DFT-r2SCAN predicts that cubic SnMg2Se4 in Fd-3m (-0.8% biaxial strain parallel to (001)) has an energy relative to the unstrained cell of 0.707 meV/atom and a mean in-plane stress, positive in tension of -0.557 GPa.
DFT-PBEsol predicts that cubic Rb2SeBr6 in Fm-3m (in the Rb2SeCl6 lattice) has a shear modulus (Hill average) of 15.11 GPa, a Young's modulus (Hill average) of 39.75 GPa, an elastic constant C11 of 48.70 GPa, an elastic constant C12 of 29.53 GPa and an elastic constant C44 of 20.50 GPa.
DFT-PBEsol gives rhombohedral MgSnPb3Te5 in R3m (uniaxial strain ε = -3% along [11-20]) a calculated smallest direct gap of 0.461 eV.
AK13 gives tetragonal GaCa2AgTe4 in I-42m (remark: doubtful) a hole mass (harmonic mean over directions) of 1.708 m_e.
DFT-PBEsol predicts that BaCrF6 in Fm-3m has a magnetic moment of 0.25 μB/atom.
DFT-HSE06 gives TiAl3-type InPd3 in I4/mmm a volume of 16.0 Å³/atom.
GFN1-xTB (tight binding) predicts that trigonal WTiS2Se2 in P-3m1 (-0.5% biaxial strain parallel to (0001)) (remark: doubtful: it relaxed to a cell whose proportions differ from the given one's by over 8%) has a density of states within about 0.4 eV of the Fermi level of 0.610 states/eV per atom, an energy relative to the unstrained cell of 0.412 meV/atom and a mean in-plane stress, positive in tension of -0.886 GPa.
DFT-r2SCAN predicts that tetragonal Ga4V5 in I4/mmm has a lattice constant a of 8.587 Å, a lattice constant c of 3.413 Å, a density of 7.041 g/cm³, a mean distance to the nearest neighbour of 2.582 Å, a shortest distance from V to its first shell of neighbours of 2.555 Å and a longest distance from V to its first shell of neighbours of 2.949 Å.
SCAN+rVV10 predicts that Ta5CrMn6 in Immm has a density of states within about 0.4 eV of the Fermi level of 0.545 states/eV per atom.
PET-MAD-S 1.6 (machine-learned potential) gives trigonal MgPbSrH6 in P3m1 (in the BaSrMgH6 lattice) a shear modulus (Hill average) of 11.18 GPa, a Young's modulus (Hill average) of 29.08 GPa, an elastic constant C11 of 48.99 GPa, an elastic constant C12 of 18.52 GPa, an elastic constant C13 of 10.11 GPa and an elastic constant C33 of 44.53 GPa.
DFT-r2SCAN gives Sn2GeSi in R3m a lattice constant a of 4.290 Å, a lattice constant c of 42.27 Å, a density of 5.000 g/cm³ and a mean distance to the nearest neighbour of 2.578 Å.
DFT-r2SCAN gives monoclinic V5S8 in C2/m (+1% biaxial strain parallel to (100)) a volume of 17.8 Å³/atom.
MACE-MPA-0 (machine-learned potential) predicts that tetragonal Ni2PdRhGe2 in P4mm (uniaxial strain ε = -0.75% along [100]) has a volume of 13.6 Å³/atom.
In the lab, HgS (P3221) shows a volume of 23.55 Å³/atom (diffraction). DFT (LDA) predicts that cinnabar (HgS) in P3_221 has a volume of 21.2 Å³/atom.
DFT-r2SCAN predicts that monoclinic HfCdSi2O7 in C2 has a calculated band gap of 4.34 eV.
PET-OMat-S (machine-learned potential) predicts that rhombohedral Ti2SbBi in R-3m has a shear modulus (Hill average) of 24.27 GPa, a Young's modulus (Hill average) of 65.73 GPa, an elastic constant C11 of 116.3 GPa, an elastic constant C12 of 45.15 GPa, an elastic constant C13 of 69.26 GPa and an elastic constant C33 of 80.23 GPa.
OFR2 gives rhombohedral Al4CuCo2Pt in R-3m (remark: doubtful: it includes the strain energy of another functional's geometry) a formation energy of -0.57 eV/atom.
PET-OMAD-S (machine-learned potential) gives orthorhombic Bi3Sc4Se in Cmmm a formation energy of -0.95 eV/atom.
DFT-r2SCAN predicts that orthorhombic Al3Pd2RhY2La in Amm2 (uniaxial strain ε = +3% along [001]) has a longest distance from La to its first shell of neighbours of 3.399 Å.
HSE06+D3 gives monoclinic C16H12Se2 in P2_1/c a calculated band gap of 2.32 eV.
DFT-PBEsol gives monoclinic Al7GaP2As6 in Pm (+1% biaxial strain parallel to (100)) a hole mass (harmonic mean over directions) of 0.251 m_e, an energy relative to the unstrained cell of 1.784 meV/atom and a mean in-plane stress, positive in tension of 1.299 GPa.
MACE-MPA-0 (machine-learned potential) gives tetragonal Al2Cu4Co in I4mm a bulk modulus of 120 GPa.
DFT-PBEsol predicts that tetragonal InAlPt in P4/nmm has a formation energy of -0.67 eV/atom.
r2SCAN+D3(BJ) predicts that CaInBr6 in Fm-3m has a density of states within about 0.2 eV of the Fermi level of 1.063 states/eV per atom.